Computed values

Calculations on the (11-20) surface plane of YIr<sub>2</sub>O<sub>6</sub> [P-31m] (film thickness 5.2 Å) with r2SCAN (remark: not the ground state) yield an ionization potential of 5.74 eV. With r2SCAN, we obtain for InCrO<sub>3</sub> [R-3] a highest spin magnetic moment among all atomic sites of 2.598 Bohr magnetons. In the lab, InCrO3 (Pnma) shows an ordered moment of 2.5 μB (for Cr, at 1.5 K, by neutron diffraction, on a polycrystal). Calculations on the (100) surface plane of CsK<sub>2</sub>OsO<sub>4</sub> [I-4m2] (film thickness 9.6 Å) with HSE06 yield an EA of 3.37 eV. Calculations on an In-for-Ga substitution (In<sub>Ga</sub>) in Ba<sub>2</sub>GaBi<sub>5</sub> [I4mm] (1/4 substitution) with optB88-vdW (remark: doubtful: it includes the strain energy of another functional's geometry) yield a substitution energy of -0.24 eV. Calculations on Mg<sub>2</sub>AgAlSe<sub>4</sub> [I-42m] with PBEsol yield a shear modulus (VRH average) of 16.21 GPa, a VRH Young's modulus of 44.21 GPa, an elastic constant C<sub>11</sub> of 68.29 GPa, an elastic constant C<sub>12</sub> of 48.36 GPa and an elastic constant C<sub>13</sub> of 47.10 GPa. Calculations on the (100) surface plane of trinickel silicide [I4/mmm] (film thickness 3.5 Å) with r2SCAN yield an E<sub>surf</sub> of 2.27 J m⁻². Calculations on an Au-for-Ag substitution (Au<sub>Ag</sub>) (site 2 of 3) in Co<sub>3</sub>Ag<sub>3</sub>Cu [R3m] (doped with 8.33% gold) with SOGGA11 yield a density of electronic states g(E) within roughly 0.4 eV on either side of the Fermi level of 0.853 states/eV per atom, a spin polarisation near the Fermi level of -58.80 %, a net spin magnetization integrated over the cell of 19.63 Bohr magnetons and a highest spin magnetic moment among all atomic sites of 1.682 Bohr magnetons. With LDA, we obtain for Cs3Ag2Cl3Br2 [I4/mmm] a theoretical minimum direct band gap of 2.375 eV. With PET-OMat-S (machine-learned potential), we obtain for a neutral Hg-site vacancy (V<sub>Hg</sub>) (site 2 of 2) in CdHg<sub>2</sub>Zn<sub>3</sub>Se<sub>6</sub> [Pmm2] (24-atom cell, μ<sub>i</sub> = μ<sub>i</sub>(pure element)) a formation energy E<sub>f</sub> of 2.10 eV. With HSE06, we obtain for a Sn-for-Al substitution (Sn<sub>Al</sub>) in Hf<sub>3</sub>Rh<sub>2</sub>CuGaAl<sub>2</sub> [Cm] (1/6 substitution) (remark: doubtful: it includes the strain energy of another functional's geometry) a substitution energy of 0.46 eV. With PBEsol, we obtain for a neutral Br-site vacancy (V<sub>Br</sub>) in Cs<sub>2</sub>ZrCl<sub>4</sub>Br<sub>2</sub> [C2/m] (calculated in a cell of 36 atoms) a theoretical maximum bandgap in the neighbourhood of the Fermi energy of 3.251 eV and a theoretical E<sub>LUMO</sub> − E<sub>HOMO</sub> of 0.000 eV. With PET-OMat-S (machine-learned potential), we obtain for a neutral In-site vacancy (V<sub>In</sub>) in AuIn<sub>2</sub>Sn<sub>2</sub>Sb [R-3m] (24-atom cell, μ<sub>i</sub> = μ<sub>i</sub>(pure element)) a formation energy E<sub>f</sub> of 0.33 eV. With rVV10, we obtain for Sn substituting for In (4-fold site) in In2Te3 [P1] (1 in 14) a substitution energy of 0.20 eV. Calculations on a (100) film of YZrGe (~8 Å thick, indexed on the ordered crystal's axes) with LDA yield a density of electronic states g(E) within roughly 0.2 eV on either side of the Fermi level of 1.043 states/eV per atom. Calculations on Zr<sub>2</sub>ZnIn [Fmmm] with PBEsol yield a cell parameter a of 6.125 Å, a lattice parameter b of 6.130 Å, a c-axis lattice parameter of 8.346 Å, a theoretical density of 7.687 g/cc, a nearest-neighbor distance averaged over all atoms of 3.008 Å and an average distance d<sub>avg</sub> from In to the 12 nearest atoms of 3.026 Å. With PBEsol, we obtain for SrH<sub>2</sub>PbO<sub>2</sub>Br<sub>2</sub> [Cm] a v<sub>t</sub> (polycrystal) of 1.518 km/s and an elastic-constant Debye temperature T<sub>D</sub> of 190.2 K. With r2SCAN, we obtain for a Pd-for-Pt substitution (Pd<sub>Pt</sub>) in Ti<sub>2</sub>Pt<sub>3</sub>Cu<sub>3</sub> [R32] (1/12 substitution) a density of electronic states g(E) within roughly 0.4 eV on either side of the Fermi level of 0.389 states/eV per atom. Calculations on the (100) surface plane of Zn<sub>4</sub>O<sub>3</sub>S [I-42m] (film thickness 9.6 Å) with HSE12s yield a theoretical minimum direct band gap of 1.180 eV. Calculations on a Sc-for-vanadium substitution (Sc<sub>V</sub>) (4-fold site) in beta-vanadium(V) oxide (1/8 substitution) with GW (G0W0@r2SCAN) yield a theoretical E<sub>LUMO</sub> − E<sub>HOMO</sub> of 0.761 eV. With BEEF-vdW, we obtain for Zr<sub>3</sub>V<sub>3</sub>C [Fd-3m] a density of electronic states g(E) within roughly 0.4 eV on either side of the Fermi level of 1.299 states/eV per atom. With HISS, we obtain for BaPt<sub>2</sub>Ga<sub>2</sub> [I4/mmm] a density of electronic states g(E) within roughly 0.4 eV on either side of the Fermi level of 0.440 states/eV per atom. With r2SCAN+SOC, we obtain for an In-for-Nb substitution (In<sub>Nb</sub>) (site 1 of 2) in monoclinic Nb<sub>6</sub>C<sub>5</sub> [C2/m] (1/18 substitution) (remark: doubtful: it includes the strain energy of another functional's geometry) a substitution energy of 4.52 eV. Calculations on Ni6Cu5Al [Immm] with vdW-DF-cx yield a density of electronic states g(E) within roughly 0.4 eV on either side of the Fermi level of 1.109 states/eV per atom. Calculations on RbKZrCl6 [I-4] with SCAN+rVV10 (remark: doubtful) yield a hole effective mass (harmonic mean over directions) of 2.035 m_0. With r2SCAN, we obtain for a (100) film of HfTa<sub>2</sub>Al<sub>2</sub> (approximately 11 Å thick, indexed in the ordered unit cell, with Ga on the outermost Al sites) a work function Φ of 4.18 eV. With LDA, we obtain for a sheet of CeH2P2O6 [P-3m1, No. 164] (1-layer) an EA of 5.51 eV. Calculations on the (11-20) surface of CsPo [P63/mmc] (12.4 Å film) with HSEsol (remark: doubtful: it includes the strain energy of another functional's geometry) yield an E<sub>surf</sub> of 0.19 J m⁻². Calculations on Al substituting for Cd in Cs2CdI4 [P21/m] (1 in 4) with DD-RSH-CAM (remark: doubtful) yield a theoretical maximum bandgap in the neighbourhood of the Fermi energy of 2.582 eV. With HSE06, we obtain for A15 Nb<sub>3</sub>Pt a density of electronic states g(E) within roughly 0.4 eV on either side of the Fermi level of 0.802 states/eV per atom. Calculations on the (100) surface of SrPdSi3 [I4mm] (10.7 Å film) with HSEsol yield a theoretical energy band gap of 0.00 eV. With DD-r2SCANH, we obtain for Cs<sub>2</sub>K<sub>2</sub>CdAs<sub>2</sub> [R-3m] a theoretical energy band gap of 1.64 eV. Calculations on a neutral Hf-on-Ti antisite (14-fold site) in HfTi4N [P-1] (36-atom cell) with HISS yield a density of electronic states g(E) within roughly 0.4 eV on either side of the Fermi level of 0.451 states/eV per atom.